In experiments on LaMnSi (P4/nmm), a = 4.181 Å. When tetragonal LaMnSi (P4/nmm) is calculated with DFT (PBE), the unit cell dimension a is 4.009 Å and the c lattice constant is 7.802 Å.
We ran DFT (PBE) on an In substitutional on Cd (In$_\text{Cd}$) in D019 MgCd$_3$ (P6$_3$/mmc) (substituted fraction x = 1/18) and found that its unit cell dimension a is 6.281 Å, its c lattice constant is 5.183 Å, its average distance from the impurity site to the 12 nearest atoms is 3.174 Å and its ΔV$_{atom}$/V$_{atom}$ is 1.069 %.
We ran r2SCAN meta-GGA on a Hf substitutional on Li (Hf$_\text{Li}$) in cubic LiGa$_3$ (Pm$\bar{3}$m) (substituted fraction x = 1/8) and found that its unit cell dimension a is 4.006 Å, its average distance from the impurity site to the 12 nearest atoms is 2.885 Å and its ΔV$_{atom}$/V$_{atom}$ is 0.225 %.
We ran DFT (PBEsol) on a N substitutional on O (N$_\text{O}$) (site 2 of 3) in orthorhombic NbTi$_3$O$_8$ (Cmmm) (12.5% N doping) and found that its unit cell dimension a is 6.551 Å, its lattice constant b is 6.609 Å, its c lattice constant is 5.970 Å, its average distance from the impurity site to the 3 nearest atoms is 1.930 Å and its ΔV$_{atom}$/V$_{atom}$ is 0.587 %.
When a Nb substitutional on Zr (Nb$_\text{Zr}$) in trigonal ZrVN$_2$ (P$\bar{3}$m1) (-4.5% biaxial strain in the (0001) plane (indexed on the ordered cell), 1 in 9) is calculated with DFT (PBEsol), the unit cell dimension a is 2.804 Å, the c lattice constant is 5.655 Å, the average distance from the impurity site to the 6 nearest atoms is 2.250 Å and the ΔV$_{atom}$/V$_{atom}$ is -0.251 %.
We ran DFT (PBE) on CuPt-ordered Ga$_2$AsSb and found that its unit cell dimension a is 4.235 Å and its c lattice constant is 20.76 Å.
When triclinic BaFe$_2$P$_2$O$_8$ (P$\bar{1}$) is calculated with DFT (PBE), the unit cell dimension a is 4.834 Å, the lattice constant b is 4.843 Å, the c lattice constant is 8.461 Å, the volumetric mass density is 4.401 g/cc, the ⟨d$_{NN}$⟩ is 1.736 Å and the shortest nearest-neighbor distance is 1.532 Å.
We ran r2SCAN meta-GGA on tetragonal PtCu$_2$ (I4/mmm) and found that its unit cell dimension a is 2.784 Å and its c lattice constant is 9.907 Å.